Computed values

GGA-PBE predicts that SnSiO4 (P-421m) has an average volume per atom of 10 A^3/atom. GGA-PBE gives triclinic ordered Mg0.5Zn0.5Sn0.5Ge0.5N2 (P1, no. 1) an average volume per atom of 13 A^3/atom. RPBE gives Ba3In2Sb4 (C2/m) an average volume per atom of 39 A^3/atom. Measurements on GeF2 (P212121) find a volume of 16.73 Å³/atom (diffraction). PET-MAD-S 1.6 (machine-learned potential) gives tetragonal GeF2 (P4_12_12, no. 92) an average volume per atom of 17 A^3/atom. GGA-PBE predicts that hexagonal Sc8Te (P-62m, no. 189) has an average volume per atom of 24 A^3/atom. PET-OMat-S (machine-learned potential) predicts that cubic LiCuTi4S8 (F-43m, no. 216) has an average volume per atom of 18 A^3/atom. optB88-vdW gives orthorhombic Ag3Au3In2 (Pmm2, no. 25) an average volume per atom of 19 A^3/atom. GGA-PBEsol gives monoclinic Ir4Pt2CoNiSi8 (Cm, no. 8) an average volume per atom of 14 A^3/atom. r²SCAN gives tetragonal YScN2 (P4/mmm, no. 123) an average volume per atom of 13 A^3/atom. When YTaO4 (P2/c) is measured, the volume is 12.21 Å³/atom (diffraction). GGA-PBE predicts that tetragonal YTaO4 (I-4m2, no. 119) has an average volume per atom of 15 A^3/atom. GGA-PBE gives ZrTi3N4 (C2/m) an average volume per atom of 10 A^3/atom. GGA-PBEsol predicts that rhombohedral Mg2TiGeO6 (R3, no. 146) has an average volume per atom of 10 A^3/atom. SevenNet-0+D3(BJ) (machine-learned potential) predicts that triclinic SbI3F8 (P-1, no. 2) has an average volume per atom of 22 A^3/atom. GGA-PBEsol predicts that monoclinic ordered YScIn0.5Ga0.5N3 (C2, no. 5) has an average volume per atom of 12 A^3/atom. GGA-PBEsol predicts that Co3Al (Pm-3m) has an average volume per atom of 11 A^3/atom. PET-OMAD-S (machine-learned potential) gives AuAsTe2 (P3m1) (remark: doubtful: it relaxed to a cell whose proportions differ from the given one's by over 8%) an average volume per atom of 29 A^3/atom. r²SCAN predicts that LaSi2NbO8 (I-4m2) has an average volume per atom of 12 A^3/atom. GGA-PBEsol gives monoclinic Sc3In2AlN6 (C2/m, no. 12) an average volume per atom of 11 A^3/atom. r²SCAN predicts that Al4Co3Ru (Im-3m) has an average volume per atom of 12 A^3/atom. PET-MAD-S 1.6 (machine-learned potential) gives cubic ordered GaSb0.25As0.75 (P-43m, no. 215) an average volume per atom of 24 A^3/atom. r²SCAN gives orthorhombic Ti2Ta2NbVC6 (Amm2, no. 38) an average volume per atom of 11 A^3/atom. GGA-PBE gives cubic NiCu (Pm-3m, no. 221) an average volume per atom of 11 A^3/atom. GGA-PBE gives ZrNiSi2 (Pmn21) an average volume per atom of 14 A^3/atom. As measured, CsNdTe2 (R-3m) has a volume of 40.78 Å³/atom (diffraction). GGA-PBEsol predicts that rhombohedral CsNdTe2 (R-3m, no. 166) (remark: not the ground state) has an average volume per atom of 40 A^3/atom.